Calculated properties

[r2SCAN, from the elastic constants] cubic Ca1 Lu2 O4 (Fd3̄m, no. 227): longitudinal sound speed of a polycrystal = 5.25 km/s, shear sound speed of a polycrystal = 2.68 km/s, Debye temperature from the elastic constants = 360 K
[r2SCAN+D4] paraelectric SbSI (Pnma): calculated band gap = 1.9 eV; vs expt.: band gap = 1.89 eV (paraelectric orthorhombic Pnma, single crystal, 300 K, optical absorption spectroscopy)
[r2SCAN] K2Pd3S4 (Fddd): formation energy = -0.8 eV per atom
[r2SCAN+rVV10] CsTcCl5 (C2/m): largest atomic moment = 1.95 μB, magnetisation = 0.00 T, lead of parallel spins over the best other order = -21 meV per magnetic atom
[r2SCAN+rVV10] orthorhombic Co1 O2 (Pbcn, no. 60): magnetic moment = 0.3 μB per atom
[HSE06] rhombohedral Ca1 Mn1 N2 (R3̄m, no. 166): magnetic moment = 0.0 μB per atom
[r2SCAN+rVV10] orthorhombic Au1 Br2 Cs3 (Immm, no. 71): magnetic moment = 0.0 μB per atom
[r2SCAN] EuBe2Ge2 (I4/mmm): largest atomic moment = 6.78 μB, magnetisation = 1.00 T, size of the spin polarisation at Fermi level = 32 %, lead of parallel spins over the best other order = 21 meV per magnetic atom
[r2SCAN] orthorhombic La1 N3 Np1 (Imma, no. 74): volume = 15 Å³ per atom
[r2SCAN+U] monoclinic Fe9 O16 Si3 (Pm, no. 6): volume = 10 Å³ per atom
[r2SCAN] tetragonal Ba1 F4 Pb1 (P4/mmm, no. 123): shear modulus = 25 GPa, Young's modulus = 67 GPa
[r2SCAN+U] monoclinic As1 H1 Mn1 O3 (P2₁, no. 4): volume = 14 Å³ per atom
[r2SCAN] tetragonal Cs1 Fe1 Te2 (I4̄m2, no. 119): magnetic moment = 0.0 μB per atom
[HSE06] monoclinic Ag2 Hf1 Te3 (C2/m, no. 12): calculated least direct gap = 1.15 eV
[r2SCAN+U] orthorhombic Cl1 F1 Mn1 (Pmn2₁, no. 31): largest atomic moment = 4.26 μB, magnetisation = 0.00 T, lead of parallel spins over the best other order = -17 meV per magnetic atom
[r2SCAN+U] NaAlCrF6 (P-421m): formation energy = -3.3 eV per atom
[r2SCAN] hexagonal Be1 N2 W1 (P6₃mc, no. 186): calculated least direct gap = 1.48 eV
[r2SCAN+rVV10] rhombohedral Bi1 Cs2 Sb2 Tl1 (R3m, no. 160): magnetic moment = 0.0 μB per atom
[PBE] hexagonal Cu2 La1 Mg1 (P6₃/mmc, no. 194): bulk modulus = 55 GPa
[PBE] trigonal Ba1 Br6 Ca2 (P3̄1m, no. 162): formation energy = -2.1 eV per atom
[r2SCAN] RhTl2 (I4/mcm): formation energy = 0.0 eV per atom
[r2SCAN] orthorhombic Mn4 O3 (I222, no. 23): density = 4.95 g/cm³, cohesive energy = 4.65 eV/atom
[r2SCAN] SnGe9 (I-4): magnetic moment = 0.0 μB per atom
[PBE] Cr2BPS6 (P21/m): formation energy = -0.6 eV per atom